DFT results

Task: estimate the PBEsol result for GeMoSi5W2 (space group Cm) (under biaxial strain of +2% in the (100) plane).
Answer: theoretical band gap Eg 0.00 eV

Q: What does HSE06@PBE give for thallium silver selenide (TlAg3Se2) (space group C2/m)?
A: The theoretical band gap Eg is 1.06 eV.

Q: What does PBEsol give for sodium calcium tin oxide (Na2CaSnO4) (space group C2/m) (under biaxial strain of -1.6% in the (010) plane)?
A: The theoretical band gap Eg is 2.21 eV.

Task: estimate the r2SCAN result for C15 Co2Hf (space group Fd-3m) (ferromagnetic).
Answer: theoretical band gap Eg 0.00 eV

Q: What does PBEsol give for potassium yttrium copper oxide (KYCuO3) (space group Imm2) (at the lattice parameters of KScCuO3)?
A: The theoretical band gap Eg is 0.00 eV.

Task: estimate the PBEsol+D3 result for GaIn3SSe3 (space group P3m1) (under biaxial strain of +1.2% in the (0001) plane) (remark: doubtful: the gap is so narrow that the bands may be crossed or inverted).
Answer: theoretical band gap Eg 0.09 eV

Q: What does r2SCAN give for MoNbS3Se (space group P3m1)?
A: The theoretical band gap Eg is 0.00 eV.

Task: estimate the HSE06@PBE result for gamma-lithium orthoarsenate.
Answer: theoretical band gap Eg 6.03 eV

Task: estimate the r2SCAN+rVV10 result for Dion–Jacobson layered perovskite CsLaNb2O7.
Answer: theoretical band gap Eg 2.02 eV

Q: What does PBE give for potassium silver selenide (KAg3Se2) (space group C2/m) (under biaxial strain of +3% in the (010) plane)?
A: The theoretical band gap Eg is 0.00 eV.
Experiment gives unstrained KAg3Se2 (C2/m) a band gap of 1.0 eV (powder, UV-vis spectroscopy).

Q: What does revTPSS give for Ge11Si (space group Cm)?
A: The theoretical band gap Eg is 0.27 eV.

Task: estimate the PBE0@PBE result for magnesium zinc cadmium sulfide (MgZn4CdS6) (space group C2).
Answer: theoretical band gap Eg 3.96 eV

Q: What does HSE06 give for SnSi5 (space group P3m1)?
A: The theoretical band gap Eg is 0.64 eV.

Q: What does LDA give for manganese thiophosphate (MnPS3) (space group C2/m) (+3% biaxial strain parallel to (001), zero out-of-plane strain)?
A: The theoretical band gap Eg is 0.97 eV.
In experiments on unstrained MnPS3 (C2/m), the band gap is 3.0 eV.

Task: estimate the rVV10 result for Ca2SnGeF8 (space group P4mm) (at 3 GPa).
Answer: theoretical band gap Eg 3.55 eV

Task: estimate the PBE+D3(BJ) result for Ge5S8Se2 (space group P-3m1).
Answer: theoretical band gap Eg 0.00 eV